Simulation summary

Within DFT (r2SCAN), Pb2MgSTeSe in Cm is found to have a bulk modulus of 39 GPa. tetragonal Ta$_{2}$W$_{2}$Co in I4/mmm was studied in hybrid DFT (HSE06) (remark: not the ground state), where its bulk modulus equals 249 GPa. Within PET-OMat-S (machine-learned potential), rhombohedral W$_{2}$Al$_{3}$C$_{5}$ in R$\bar{3}$m is found to have a bulk modulus of 232 GPa. cubic Pt$_{7}$In in Fm$\bar{3}$m was studied in DFT (r2SCAN), where its bulk modulus equals 246 GPa. Within PET-MAD-S 1.6 (machine-learned potential), monoclinic C$_{7}$Si$_{5}$ in Pm is found to have a bulk modulus of 221 GPa. Within DFT (r2SCAN), tetragonal Ba$_{2}$Au$_{3}$Al$_{4}$As in P$\bar{4}$m2 is found to have a bulk modulus of 70 GPa. Within DFT-PBEsol, cubic Sc$_{4}$P$_{3}$Bi in Pm$\bar{3}$m (fixed Y$_{4}$P$_{3}$Bi cell) is found to have a bulk modulus of 41 GPa. rhombohedral Mg$_{2}$LuBiO$_{6}$ in R3 was studied in DFT (r2SCAN), where its bulk modulus equals 141 GPa. Ti2FeCo2 in Immm was studied in SevenNet-l3i5 (machine-learned potential), where its bulk modulus equals 133 GPa. Within DFT-PBEsol, hexagonal NiSn$_{8}$ in P$\bar{6}$2m is found to have a bulk modulus of 54 GPa. Within PET-MAD-S 1.6 (machine-learned potential), tetragonal ordered Mg$_{0.5}$Cd$_{0.5}$Se in I$\bar{4}$2d is found to have a bulk modulus of 48 GPa. MgTiO$_{3}$ perovskite in Pnma was studied in DFT-PBEsol, where its bulk modulus equals 194 GPa. Experiment gives MgTiO3 (R-3) a bulk modulus of 161 GPa (single crystal, high-pressure single-crystal X-ray diffraction). Within DFT-PBEsol, monoclinic Rh$_{4}$CoNiAl$_{6}$ in C2/m is found to have a bulk modulus of 201 GPa. Within DFT (r2SCAN), tetragonal Ba$_{2}$Pt$_{2}$Pd$_{2}$Sb$_{3}$ in I$\bar{4}$m2 is found to have a bulk modulus of 81 GPa. Within hybrid DFT (HSE06), TaW7 in Cmmm is found to have a bulk modulus of 317 GPa. Within DFT-PBEsol, rhombohedral MgMn$_{2}$C in R3m is found to have a bulk modulus of 93 GPa. Within hybrid DFT (HSE06), hexagonal TaCoRu in P6$_{3}$/mmc is found to have a bulk modulus of 290 GPa. Within MACE-MPA-0 (machine-learned potential), tetragonal La$_{2}$NiIn$_{4}$Ge$_{2}$ in I4/mmm is found to have a bulk modulus of 65 GPa. rock-salt HfN in Fm$\bar{3}$m was studied in SOGGA11, where its bulk modulus equals 283 GPa. When it is measured, the bulk modulus is 306 GPa (rock salt). Within SevenNet-l3i5 (machine-learned potential), Hf2OBr5 in I4/mmm is found to have a bulk modulus of 45 GPa. tetragonal MnAu$_{5}$Sb in P4/mmm was studied in DFT-PBEsol, where its bulk modulus equals 122 GPa. Within DFT-PBEsol, CaO6Br2 in C2/c is found to have a bulk modulus of 32 GPa. Within DFT (r2SCAN), cubic NiTe$_{2}$ in Pa$\bar{3}$ is found to have a bulk modulus of 82 GPa. Measurements on NiTe2 (P-3m1) find a bulk modulus of 53.3 GPa (synchrotron powder XRD at room temperature). Within MACE-MPA-0 (machine-learned potential), tetragonal Pt$_{2}$SeO in P4/mmm is found to have a bulk modulus of 148 GPa.